* LiWAsO6 (P42nm): r²SCAN V/N 10 Å³/atom
* Ca3AuN (Pm-3m): r²SCAN+rVV10 theoretical band-gap energy 0.0 eV
* VCoP (Pnma): r²SCAN energy cost of the most favourable interchange of two atoms of different species 2.25 eV
* Cu2Fe3S10 (P1): r²SCAN bulk modulus B0 120 GPa
* Ni5PtZn2 (110) surface (I4/mmm): r²SCAN specific surface energy 2.0 J/m^2
* PbGeO4 (I41/a): r²SCAN shear modulus μ 48 GPa, E-modulus 132 GPa
* Mg15PtHf16N32 (P-4m2): r²SCANh net spin moment 0.0 μ_B/atom
* cubic nickel diphosphide (201) surface (Pa-3), nonmagnetic calculation: LDA specific surface energy 1.8 J/m^2
* B20 PtAl (201) surface: r²SCAN specific surface energy 1.8 J/m^2
* sodium orthovanadate (P-1): r²SCAN net spin moment 0.0 μ_B/atom
* silicon carbide (R-3m): DD-r²SCANH theoretical band-gap energy 2.0 eV [expt.: SiC (8-layer polytype, P63mc): band gap = 2.8 eV (optical)]
* AgRhS2 (R-3m), start: r²SCAN: GW (G₀W₀@r²SCAN) theoretical band-gap energy 1.3 eV
* KBa3Al5SiO12Te (P2), (011) surface: r²SCAN (remark: may be polar) specific surface energy 1.1 J/m^2
* Sc2ZrMoN4 (10-1) surface (P2/c), sites: 2: the study of adsorption in the RPA (on RPBE's orbitals and structures) RPA energy of CO bound to a single surface atom minus that at its lowest-energy other site -0.63 eV
* TaNi2Ir (Cmcm): r²SCAN net spin moment 0.0 μ_B/atom
* Ba2MgO2F2 (I4/mmm): r²SCAN formation energy -3.2 eV/atom
* Cs3AuI2 (P4/mmm): r²SCAN+rVV10 electron density-of-states effective mass 1.30 mₑ, hole density-of-states effective mass 0.82 mₑ, minimum energy separation to the next conduction band for states near the CBM 1.45 eV, m*e along the lightest axis 0.49 mₑ, heaviest principal electron mass 2.87 mₑ, abs(Ec↑ − Ec↓) 0.00 eV
* HfZr2C3 (131) surface (C2/m): r²SCAN specific surface energy 1.8 J/m^2
* dimolybdenum phosphide (100) surface (Pnnm): r²SCAN E_vac − EF 4.9 eV
* BiSbSe2S (P-6m2): r²SCAN+D4 V/N 30 Å³/atom
* Ba3Bi2MgO9 (P63/mmc): HSE06 theoretical band-gap energy 2.9 eV
* antifluorite sodium oxide: TDDFT on the F centre (PBE0, in an embedded cluster) TDDFT ⟨E_abs⟩ of the F center 3.27 eV, lowest F-center absorption energy (TDDFT) 3.27 eV, F-center band splitting (TDDFT) 0.00 eV
* ZnS (P6422): r²SCAN hydrogenic donor ionization energy ED 13.0 meV, effective donor Bohr radius aD 39.3 angstrom, static relative permittivity εr screening a point charge 14.0
* LaAlBr6 (C2/c): r²SCAN calculated density 3.09 g/cm3, E_hull (compound itself excluded from the hull) 54 meV per atom, cohesive energy 3.68 eV/atom